Simulation summary

Within r²SCAN+rVV10, TlLaTe2 (R-3m) is found to have a magnetic moment of 0.0 μB per atom.
D019 MoRh$_3$ was studied in DFT (r2SCAN), where its formation energy from the elements equals -0.3 eV per atom.
Within DD-r²SCANH with spin-orbit coupling, NaTaN$_2$ (R$\bar{3}$m, no. 166) is found to have a computed bandgap energy of 2.3 eV.
Ba2BiI (R-3m) was studied in hybrid DFT (HSE06), where its computed E$_g$ (direct) equals 1.47 eV.
Ni$_2$ZrAl (Fm$\bar{3}$m, no. 225) was studied in PBEsol, at 300 K with vibrations, where its mean atomic volume at T = 300 K from the PBEsol functional with lattice vibrations equals 14.05 Å³/atom.
Within hybrid DFT (HSE06), β-salt of tartar (C2/c, no. 15) is found to have a computed bandgap energy of 5.5 eV.
Within DFT-PBE, Nb4FeSi (P4/mcc) is found to have a magnetic moment of 0.0 μB per atom.
Within r²SCAN+rVV10, Cs$_2$KYCl$_6$ (Fm$\bar{3}$m, no. 225) is found to have a volume of 34 Å³/atom.
L12 LuAl$_3$ was studied in PBEsol, quasi-harmonic to first order, where its α$_L$ (directional mean, 300 K, PBEsol) equals 13.7 10⁻⁶/K, its mean linear CTE (300–1000 K, PBEsol) equals 14.7 10⁻⁶/K and its PBEsol Grüneisen parameter γ at 300 K equals 1.63.
Ba2TaN3 (C2/c) was studied in r²SCAN+rVV10, where its modulus of rigidity (G) equals 32 GPa and its modulus of elasticity equals 84 GPa.
When KInSe2 (C2/c) is measured, the band gap is 2.71 eV (film, UV/visible spectroscopy). Within hybrid DFT (HSE06), KInSe2 (R-3m) is found to have a computed bandgap energy of 2.0 eV.
Within DFT-PBEsol, NaMgAs (P4/nmm, no. 129) (temperature: 300) is found to have a largest eigenvalue of the κ$_l$ tensor at 300 K (Peierls–Boltzmann equation, DFT-PBEsol) of 2.71 W/m-K, an average κ$_L$ at 300 K without isotope scattering (PBEsol, phonon BTE) of 2.33 W/m-K, a 4ph share of the total scattering rate of heat-carrying phonons in a PBEsol phonon BTE calculation at 300 K of 18 %, a MFP above which phonons contribute half of κ$_L$ at 300 K from the Boltzmann transport equation with PBEsol of 9.6 nm, a κ$_L$ along a at 300 K (PBEsol, phonon BTE) of 2.71 W/m-K and a b-axis lattice thermal conductivity κ$_{lat}$ at 300 K (PBEsol, phonon BTE) of 2.71 W/m-K.